YPt5 (space group P6/mmm) by vdW-DF-cx (remark: doubtful: it includes the strain energy of another functional's geometry) => formation energy per atom -0.64 eV per atom
MgZnGe2O6 (space group Cm) by rigid-ion Morse (force field) => mean atomic volume 10.9 Å³/atom
Pb7S6Se (space group C2/m), (110) surface, 8.3 Å film by r2SCAN meta-GGA => average nearest-neighbour interatomic distance 2.714 Å, z_max − z_min of the slab's atomic positions 7.318 Å, closest atom–atom distance 2.628 Å
GaAl3N4 (space group Cm), (010) surface, 7.9 Å film by HSE06@PBE => calculated band-gap energy 3.62 eV; vs measured: Al0.75Ga0.25N (alloy, wurtzite, P63mc): band gap = 5.25 eV (film, 300 K, deep-UV photoluminescence)
diamond-cubic germanium(111) surface, 16.4 Å film with H-terminated surfaces by PET-OMat-S (machine-learned potential) => surface energy γ relative to the bulk crystal and gas-phase H2 0.227 J m⁻²
anhydrous lithium hydroxide (space group P4/nmm) by HSE06+D4 => calculated band-gap energy 6.22 eV
rhombohedral boron nitride by r2SCAN+rVV10 => mean atomic volume 8.7 Å³/atom; vs measured: BN (F-43m): volume = 5.91 Å³/atom (diffraction)
Zr10Sn7 (space group P-31m), substitutional As on the Sn site (As_Sn) (6-fold site), 1 of 14 replaced by GGA-PBEsol => average DOS within approximately ±0.4 eV of the Fermi level 0.614 states/eV per atom